compound & symmetry & theory & calculated band gap [eV] & expt. \\
\hline
Fe$_2$GaCrO$_6$ & Pc & r2SCAN+U & 2.3 & - \\
K$_4$Zr$_3$Sn$_2$S$_{10}$ & P$\bar{1}$ & r2SCAN+rVV10 & 0.9 & - \\
β-HfNBr & R-3m & HSE06 & 2.9 & - \\
Na$_2$Li$_2$Ag$_2$S$_3$ & Cmcm & PBE & 2.3 & - \\
HfTaO$_3$N & Pc & HSE06 & 3.8 & Ta0.5Hf0.5N0.5O1.5 (alloy, P21/c): band gap 2.27 eV (diffuse reflectance) \\
Hf9Re4Co & P63/mmc & r2SCAN & 0.0 & - \\
LaPtSb & F$\bar{4}$3m & r2SCAN+rVV10 & 0.4 & - \\
ordered Zr$_{0.5}$Ti$_{0.5}$O$_2$ & P2/c & r2SCAN & 3.5 & Zr0.5Ti0.5O2 (alloy, Pbcn): band gap 3.65 eV (diffuse reflectance at room temperature) \\